{"formula": "Sr2PdO4", "sg": "Cmmm", "xc": "vdW-DF3-opt1", "direction-averaged hole mass mh (harmonic mean) [m_0]": 1.563}
{"formula": "MgNi3Ag2", "sg": "P-3m1", "xc": "HSE06", "bulk elastic modulus [GPa]": 121}
{"formula": "In4BiSb3", "sg": "P-43m", "case": "+2.4% uniaxial strain along [001], other dimensions held", "xc": "vdW-DF2", "min. optical phonon freq. at Γ (imag. as negative) [cm⁻¹]": 29.78}
{"formula": "PSeCl", "sg": "P3m1", "xc": "rVV10", "bulk elastic modulus [GPa]": 36}
{"formula": "Cr2Mn", "sg": "Cmcm", "xc": "HSE06", "computed band gap Eg [eV]": 0.00}
{"formula": "3R-molybdenum ditelluride", "case": "+3% biaxial strain in the (0001) plane", "xc": "r2SCAN+rVV10", "computed direct band gap [eV]": 0.918, "experimental value": "unstrained MoTe2 (P63/mmc): smallest direct gap = 1.06 eV (spectroscopic ellipsometry)"}
{"formula": "Au2AlGaS4", "sg": "I-4", "xc": "OFR2", "V/N [Å^3/atom]": 20.7}
{"formula": "beta-molybdenum digermanide", "sg": "I4/mmm", "case": "-3.6% uniaxial strain along [100]", "xc": "PBEsol", "min. optical phonon freq. at Γ (imag. as negative) [cm⁻¹]": 196.0}
{"formula": "GaB2P3", "sg": "P3m1", "xc": "HISS", "computed direct band gap [eV]": 2.526, "direction-averaged hole mass mh (harmonic mean) [m_0]": 0.279, "shear modulus (VRH average) [GPa]": 116.3, "Young's modulus E in the Hill approximation [GPa]": 273.0, "elastic constant C11 [GPa]": 291.5, "elastic constant C12 [GPa]": 52.82}
{"formula": "RbAlPH", "sg": "P63mc", "xc": "rev-vdW-DF2", "V/N [Å^3/atom]": 21.8}
{"formula": "Ir2Ni2GeSi", "sg": "P4mm", "xc": "HSE06", "V/N [Å^3/atom]": 12.6}
{"formula": "NbW3", "sg": "Fm-3m", "xc": "HSE06", "computed band gap Eg [eV]": 0.00}
{"formula": "YRuSi", "sg": "P4/nmm", "xc": "HSE06", "enthalpy of formation [eV per atom]": -1.00}
{"formula": "In4GeS3", "sg": "I4/mmm", "case": "+2% uniaxial strain along [100], other dimensions held", "xc": "PET-OMat-S (machine-learned potential)", "E_strain [meV atom⁻¹]": 2.730, "σ (uniaxial, tension positive) [GPa]": 1.813}
{"formula": "GdAgO2", "sg": "R-3m", "xc": "MACE-MPA-0 (machine-learned potential)", "V/N [Å^3/atom]": 17.7}
{"formula": "SrHgF4", "sg": "P4/mmm", "case": "1 + 1 superlattice", "xc": "HLE17", "computed band gap Eg [eV]": 3.74}
{"formula": "NiPtBi2", "sg": "P-3m1", "xc": "HSE06", "remark": "without LO-TO splitting", "highest-frequency Γ mode without LO–TO splitting [cm⁻¹]": 207}
{"formula": "defect stannite zinc gallium selenide", "sg": "I-42m", "xc": "HSE06", "computed band gap Eg [eV]": 2.12, "experimental value": "band gap = 2.32 eV (defective stannite, single crystal, 298 K, optical absorption)"}
{"formula": "Na4PdPtH4", "sg": "Cmmm", "xc": "optB88-vdW", "V/N [Å^3/atom]": 14.3}
{"formula": "body-centered cubic tantalum", "case": "+2.4% uniaxial strain along [111]", "xc": "HISS+SOC", "DOS near EF (about ±0.2 eV) [states/eV per atom]": 1.052, "mean Fermi speed [10⁵ m/s]": 6.690, "E_strain [meV atom⁻¹]": 8.121, "σ (uniaxial, tension positive) [GPa]": 6.079}
{"formula": "CdPbSeTe", "sg": "P3m1", "xc": "r2SCAN", "ρ_calc [g/cm^3]": 5.918, "average nearest-neighbor distance [Å]": 2.847, "lattice constant a [Å]": 4.516, "length of lattice vector c [Å]": 16.71, "Pb-site bond length averaged over the 4 nearest neighbours [Å]": 3.031}
{"formula": "Nb10ReNi", "sg": "I4/mmm", "xc": "r2SCAN", "V/N [Å^3/atom]": 17.1}
{"formula": "KCdAs", "sg": "P4/nmm", "xc": "PET-MAD-S 1.6 (machine-learned potential)", "directionally averaged lattice thermal conductivity κL at 300 K [W/(m·K)]": 1.565, "basal-plane (⊥ c) lattice thermal conductivity at T = 300 K [W/(m·K)]": 1.891, "κL,c(300 K) [W/(m·K)]": 0.913, "directionally averaged lattice thermal conductivity at 300 K without isotope scattering [W/(m·K)]": 1.572}
{"formula": "α-Ti", "sg": "P63/mmc", "xc": "PBEsol", "remark": "doubtful", "ρ(300 K) [micro-ohm cm]": 54.8, "experimental value": "resistivity = 39 μΩ cm (polycrystal, 273 K, handbook value)"}